Simulation summary

We ran DFT-HSE06 on a (001) slab of Ti₃CuAl₂ (space group P2/m) (thickness t = 13.7 Å) and found that its density of electronic states g(E) within roughly 0.2 eV on either side of the Fermi level is 0.834 states/eV per atom.
When MnFeNiGa (space group F4̄3m) is calculated with DFT (LDA), the magnetic moment per atom is 0.99 μ_B/atom. As measured, it has a saturation moment per atom of 0.8625 μB (5 K, SQUID magnetometry).
When the (110) surface of Ta5W4Al (space group P4/mmm) (4.6 Å film) is calculated with r²SCAN+SOC (remark: doubtful: it includes the strain energy of another functional's geometry), the specific surface energy is 2.85 J m⁻².
We ran DFT-HSE06 on a neutral Si vacancy (V_Si) in SnGe₂SiSe₈ (space group P4̄) (48-atom supercell, elemental reference states) and found that its E_f is 3.97 eV.
We ran r²SCAN+SOC on the (11-20) surface of InB2P2As (space group P3m1) (3.5 Å film) and found that its valence band maximum below the vacuum level is 5.69 eV.
When a Co atom occupying a Cu lattice site (Co_Cu) in AuCuZn₂ (space group Pmmn) (1/8 substitution) is calculated with r²SCAN+rVV10, the density of electronic states g(E) within roughly 0.4 eV on either side of the Fermi level is 0.265 states/eV per atom, the near-E_F spin polarization is -4.37 %, the net spin magnetisation per cell is 1.713 μB and the highest spin moment of any atom is 1.766 μB.
When orthorhombic cesium lead bromide is calculated with DFT-r2SCAN, the formation enthalpy is -1.62 eV atom⁻¹.
When Ba₂MnN₄ (space group Fmmm) is calculated with DFT-r2SCAN (remark: doubtful: two programs disagree under PBEsol), the magnetic moment per atom is 0.14 μ_B/atom.